indium monotelluride (P6_3/mmc, No. 194) was studied in PET-OMat-S+D3(BJ) (machine-learned potential) (remark: without LO-TO splitting), where its highest optical phonon frequency at Γ equals 202 cm^-1.

indium(III) arsenide (+0.75% uniaxial strain parallel to [111]) was studied in PET-OMat-S+D3(BJ) (machine-learned potential) (remark: without LO-TO splitting), where its highest optical phonon frequency at Γ equals 208 cm^-1. As measured, unstrained InAs (F-43m) has a highest zone-centre phonon of 215 cm⁻¹ (polycrystal, far-infrared reflectivity).

ordered Mg0.75Cd0.25S (P-43m, No. 215) (under biaxial strain of -3% in the (111) plane) was studied in DFT-PBEsol (remark: without LO-TO splitting), where its highest optical phonon frequency at Γ equals 365 cm^-1.

Within DFT-PBEsol, TiMoN2 (P-6m2, No. 187) (at 9 GPa) (remark: without LO-TO splitting) is found to have a highest optical phonon frequency at Γ of 641 cm^-1.

mercuric telluride (F-43m, No. 216) (keeping the CdTe lattice) was studied in DFT-PBE (remark: without LO-TO splitting), where its highest optical phonon frequency at Γ equals 103 cm^-1. Experimentally, HgTe (zinc blende, F-43m) has a highest zone-centre phonon of 116 cm⁻¹ (film, 1.5 K, resonant Raman scattering).

Within PET-OMat-S (machine-learned potential), CuInSn (Amm2) (remark: without LO-TO splitting) is found to have a highest optical phonon frequency at Γ of 129 cm^-1.

L12 lanthanum tristannide (Pm-3m, No. 221) (+1.5% uniaxial strain parallel to [001]) was studied in DFT-PBEsol (remark: without LO-TO splitting), where its highest optical phonon frequency at Γ equals 147 cm^-1.

mercuric sulfide (P6_3mc, No. 186) was studied in SevenNet-l3i5+D3(BJ) (machine-learned potential) (remark: without LO-TO splitting), where its highest optical phonon frequency at Γ equals 290 cm^-1. Measurements on HgS (P3121) find a highest zone-centre phonon of 342 cm⁻¹ (Raman and infrared spectroscopy).

Within PET-OMat-S (machine-learned potential), ordered Ge0.75Si0.25 (P-4m2, No. 115) (remark: without LO-TO splitting) is found to have a highest optical phonon frequency at Γ of 382 cm^-1.

B2 RuAl (Pm-3m) was studied in PET-MAD-S 1.6 (machine-learned potential) (remark: without LO-TO splitting), where its highest optical phonon frequency at Γ equals 320 cm^-1.

Within Stillinger-Weber (force field), ordered HgS0.8Se0.2 (I-4m2, No. 119) (remark: without LO-TO splitting) is found to have a highest optical phonon frequency at Γ of 347 cm^-1.

Within EAM (force field), Fe3PtNi8 (C2/m, No. 12) (remark: without LO-TO splitting) is found to have a highest optical phonon frequency at Γ of 308 cm^-1.

Within PET-OMAD-S (machine-learned potential), ordered Ga0.5In0.5Sb (P3m1, No. 156) (remark: without LO-TO splitting) is found to have a highest optical phonon frequency at Γ of 197 cm^-1.

LiAgCl2 (R-3m, No. 166) was studied in DFT-PBEsol (remark: without LO-TO splitting), where its highest optical phonon frequency at Γ equals 332 cm^-1.

Within MACE-MPA-0 (machine-learned potential), a nanosheet of WSeTe (remark: without LO-TO splitting) is found to have a highest optical phonon frequency at Γ of 262 cm^-1.

HfSiGe2 (P3m1) was studied in PET-OMAD-S (machine-learned potential) (remark: doubtful: it relaxed to a cell whose proportions differ from the given one's by over 8%; without LO-TO splitting), where its highest optical phonon frequency at Γ equals 350 cm^-1.

CoAl3 (P4/mmm, No. 123) was studied in PET-OMat-S (machine-learned potential) (remark: without LO-TO splitting), where its highest optical phonon frequency at Γ equals 414 cm^-1.

Within DFT-PBEsol, BeCdNCl (P3m1, No. 156) (at 5 GPa) (remark: without LO-TO splitting) is found to have a highest optical phonon frequency at Γ of 1138 cm^-1.

cubic lanthanum aluminum oxide (under biaxial strain of +2.4% in the (001) plane) was studied in DFT-PBE (remark: without LO-TO splitting), where its highest optical phonon frequency at Γ equals 709 cm^-1.

Within PET-OMAD-S (machine-learned potential), Ta3Ge2Si (P-3m1, No. 164) (remark: without LO-TO splitting) is found to have a highest optical phonon frequency at Γ of 404 cm^-1.

PtPdSi (P-62m) (-1.5% biaxial strain in the (0001) plane, other dimensions held) was studied in SevenNet-l3i5 (machine-learned potential) (remark: without LO-TO splitting), where its highest optical phonon frequency at Γ equals 377 cm^-1.

Within DFT-r2SCAN, ordered AlP0.5As0.5 (P-4m2, No. 115) (keeping the Ga2PAs lattice) (remark: without LO-TO splitting) is found to have a highest optical phonon frequency at Γ of 453 cm^-1.

cubic strontium titanium oxide (Pm-3m, No. 221) was studied in PET-MAD-S 1.6 (machine-learned potential) (remark: without LO-TO splitting), where its highest optical phonon frequency at Γ equals 522 cm^-1. Measurements on SrTiO3 (Pm-3m) find a highest zone-centre phonon of 544 cm⁻¹ (cubic perovskite, single crystal, 300 K, infrared ellipsometry).

Within SevenNet-l3i5 (machine-learned potential), ordered Ta0.5Nb0.5N (P321, No. 150) (remark: without LO-TO splitting) is found to have a highest optical phonon frequency at Γ of 656 cm^-1.

CaB3C3 (R3m, No. 160) was studied in DFT-PBEsol (remark: without LO-TO splitting), where its highest optical phonon frequency at Γ equals 1227 cm^-1.

Within DFT-PBE, Ca3Ag2 (P4/mbm) (remark: without LO-TO splitting) is found to have a highest optical phonon frequency at Γ of 179 cm^-1.

Within DFT-PBEsol, yttrium orthoaluminate (I4/mcm, No. 140) (remark: without LO-TO splitting) is found to have a highest optical phonon frequency at Γ of 790 cm^-1.

Ba2ZrTiO6 (Fm-3m, No. 225) (at 7.5 GPa) was studied in DFT-PBE (remark: without LO-TO splitting), where its highest optical phonon frequency at Γ equals 802 cm^-1.

Within DFT-PBE, zinc(II) oxide (P4_2/mnm, No. 136) (remark: without LO-TO splitting) is found to have a highest optical phonon frequency at Γ of 550 cm^-1. As measured, ZnO (P63mc) has a highest zone-centre phonon of 551.7 cm⁻¹ (single crystal, 10 K, inelastic neutron scattering).

Li2GeMoO6 (R-3, No. 148) was studied in optB88-vdW (remark: without LO-TO splitting), where its highest optical phonon frequency at Γ equals 824 cm^-1.

Within PET-MAD-S 1.6 (machine-learned potential), PdGa2 (I4/mcm, No. 140) (remark: without LO-TO splitting) is found to have a highest optical phonon frequency at Γ of 254 cm^-1.

Within MACE-MPA-0 (machine-learned potential), LiO4Cl (Cmcm, No. 63) (remark: without LO-TO splitting) is found to have a highest optical phonon frequency at Γ of 1046 cm^-1.